Lattice constant a: calculated and measured

Ca3AuN (Pm-3m). Calculations give 4.765 Å with GGA-PBEsol and 4.806 Å with r²SCAN. Measurements give 4.822 Å (diffraction).

Sr5Ge3 (I4/mcm). Calculations give 8.153 Å with r²SCAN. In the lab it is 8.134 Å (298 K, diffraction).

TiBr2 (P-3m1). Calculations give 3.38 Å with LDA, 3.808 Å with r2SCAN+D4, 3.856 Å with BEEF-vdW, 3.864 Å with MS2, 3.892 Å with HSE, 3.608 Å with rev-vdW-DF2, 3.892 Å with PBE0 and 3.83 Å with r²SCAN. Measurements give 3.629 Å (CdI2 type) and 3.63 Å.

KRh2P2 (I4/mmm). Calculations give 3.9 Å with r²SCAN and 3.879 Å with GGA-PBEsol. In the lab it is 3.884 Å.

Cs2Ag2TiS4 (P42/mcm). Calculations give 6.251 Å with RPBE, 5.835 Å with LDA, 5.933 Å with GGA-PBEsol, 6.096 Å with GGA-PBE, 6.098 Å with HSE, 6.058 Å with r²SCAN, 6.095 Å with PBE0 and 5.978 Å with PBE+D3. Measurements give 6.024 Å (153 K, X-ray diffraction) and 6.024 Å (153 K, diffraction).

BaZnO2 (P3121). Calculations give 5.864 Å with GGA-PBEsol, 5.887 Å with HSE, 5.97 Å with GGA-PBE and 5.88 Å with r²SCAN. Experiment gives 5.886 Å (hexagonal, distorted low-quartz type) and 5.927 Å (hexagonal, distorted low-quartz type).

LaSb5O12 (R-3m). Calculations give 7.309 Å with GGA-PBEsol and 7.307 Å with r²SCAN. In the lab it is 7.271 Å (single crystal, 295 K, single-crystal XRD).

Nd2AlNO3 (I4mm). Calculations give 3.676 Å with GGA-PBEsol. In the lab it is 3.703 Å (295 K, synchrotron X-ray and neutron powder diffraction).

33R-SiC. Calculations give 3.095 Å with GGA-PBE, 3.067 Å with LDA, 3.079 Å with GGA-PBEsol and 3.078 Å with r²SCAN. Experiment gives 3.073 Å (33R) and 3.08 Å (33R).

B11 ZrAg. Calculations give 3.49 Å with PBE0, 3.522 Å with B3LYP, 3.465 Å with HSE, 3.486 Å with r2SCAN-L, 3.48 Å with r²SCAN, 3.473 Å with rev-vdW-DF2, 3.445 Å with GGA-PBEsol and 3.416 Å with LDA. Experiment gives 3.468 Å (diffraction), 3.471 Å (B11) and 3.47 Å (TiCu type (B11)).

Ni2In-type MnNiSi. Calculations give 3.907 Å with GGA-PBEsol. Measurements give 4.04 Å (hexagonal Ni2In type, 1273 K).

TbRh3B (Pm-3m). Calculations give 4.146 Å with GGA-PBEsol. Measurements give 4.175 Å (diffraction) and 4.174 Å (cubic perovskite, powder XRD).